First-principles data

Au (R-3m)
functional: EAM (force field)
cell volume per atom: 17 Å3/atom
measured: Au (Fm-3m): volume 16.88 Å³/atom (293 K, diffraction)

NiMnAs2O6 (R3m)
functional: PBEsol
crystallographic density Dx: 5.057 g/cm3
nearest-neighbor distance averaged over all atoms: 1.871 Å
a: 5.378 Å
c: 14.13 Å
mean bond length at the Mn site for 6-fold coordination: 1.921 Å
mean bond length at the Ni site for 6-fold coordination: 2.011 Å

Al3InSc2N6 (Cm)
functional: r2SCAN
a: 10.11 Å
unit cell dimension b: 3.047 Å
c: 8.763 Å

Ta3CN2 (Amm2), (010) surface, 4.6 Å film
functional: rev-vdW-DF2
DOS near EF (about ±0.2 eV): 0.991 states/eV per atom